Computed values

A neutral vacancy on the Rb sublattice in vacancy-ordered double perovskite WRb₂Cl₆ (36 atoms per supercell, pure elements as reference) was studied in DFT (PBEsol), where its formation energy equals 2.77 eV. The (010) surface of tantalum(V) oxide (Ta₂O₅) (Cmmm) (d_slab = 13.0 Å) was studied in MACE-MPA-0 (machine-learned potential), where its surface energy per unit area equals 0.69 J/m^2. the Al₂Cu₃(100) surface (C2/m) (d_slab = 7.1 Å) was studied in DFT (PBEsol), where its work function φ equals 4.46 eV. Within HSE06+D3(BJ), a neutral vacancy on the Te sublattice in Cd₂SeTe (R3m) (28-atom supercell under -1.2% (0001) biaxial strain ({111} of the parent cubic lattice)) is found to have a computed largest gap near EF of 1.798 eV and a computed ε(lowest unoccupied) − ε(highest occupied) of 1.798 eV. Within SevenNet-0 (machine-learned potential), the TiHf₂C₃(001) surface (Immm) (d_slab = 14.3 Å) is found to have a surface energy per unit area of 3.19 J/m^2. The (112̄0) surface of copper iron diselenide (CuFeSe₂) (P3m1) (d_slab = 3.9 Å) was studied in DFT (PBEsol), where its magnetic moment equals 0.77 μ_B/atom. Ga₃P₂As (I4̄m2) was studied in PET-MAD-S 1.6 (machine-learned potential), where its E_f equals -0.49 eV atom⁻¹. A neutral Ga-on-P antisite defect in zinc-blende gallium(III) phosphide (32-site supercell) was studied in DFT (PBE) (remark: doubtful: the moment doesn't fit the electron count, so bands are partly filled on this k-mesh), where its cell spin magnetic moment equals 0.887 Bohr magnetons and its highest spin moment of any atom equals 0.140 Bohr magnetons. Within PW91, the InBP₂(112̄0) surface (R3m) (d_slab = 5.5 Å) (remark: doubtful: it includes the strain energy of another functional's geometry) is found to have a surface energy per unit area of 0.09 J/m^2. Within DFT-LDA, the (001) surface of rock-salt TiN (Fm-3m) (10.5 Å film) is found to have a surface energy per unit area of 1.82 J/m^2. the Ni₃Fe₂Mn(001) surface (P2/m) (d_slab = 18.2 Å) was studied in MEAM (force field), where its surface energy per unit area equals 1.89 J/m^2. The (110) surface of MgTe (F-43m) (16.1 Å film) was studied in rSCAN (remark: doubtful: it includes the strain energy of another functional's geometry), where its surface energy per unit area equals 0.37 J/m^2. Au₅CuNi₆ (Pmm2) was studied in PET-OMat-S (machine-learned potential), where its E_f equals 0.20 eV atom⁻¹. NbTiCa₂O₆ (P4/mmm) was studied in DFT-LDA (remark: doubtful: it includes the strain energy of another functional's geometry), where its E_f equals -3.43 eV atom⁻¹. Within WC, the (010) surface of nickel monophosphide (NiP) (Pbca) (d_slab = 6.9 Å) is found to have a work function φ of 5.19 eV. Within DFT (PBEsol), RuFeBi₂O₆ (R3) is found to have a magnetic moment of 0.39 μ_B/atom. A sheet of ZrSnS4 (P2/m) (2 layers) was studied in HSE06 hybrid DFT, where its E_vac − E_VBM equals 7.18 eV. Within DFT (PBE), a neutral C interstitial in TaWB2 (R-3m) (28-atom cell, from the pure elements) is found to have a formation energy of 2.18 eV. Within DFT (PBE), LaY3Al8 (P-4m2) is found to have an E_f of -0.52 eV atom⁻¹. Within PET-OMat-S (machine-learned potential), a neutral vacancy on the Se sublattice in 2H-WSSe (24 atoms per supercell, pure elements as reference) (remark: doubtful: it includes the strain energy of another functional's geometry) is found to have a formation energy of 2.73 eV. Within DFT (PBEsol), In2ScAlO6 (R3) is found to have an average volume per atom of 11.3 Å^3/atom. Within r2SCAN meta-GGA, magnesium metavanadate (MgV₂O₆) (C2/m) is found to have an average volume per atom of 13.0 Å^3/atom. In experiments on it, the volume is 11.28 Å³/atom (diffraction). Rb substituting for Cs in CsAgF3 (I4/mcm) (1 in 6) was studied in r2SCAN meta-GGA, where its lattice parameter a equals 6.322 Å, its lattice constant c equals 8.692 Å, its average distance from the impurity site to the 12 nearest atoms equals 3.091 Å and its change in average atomic volume equals -1.105 %. The (11-20) surface of Ba2ScCAs (P-6m2) (4.2 Å film) was studied in PET-OMat-S (machine-learned potential), where its surface energy per unit area equals 0.26 J/m^2.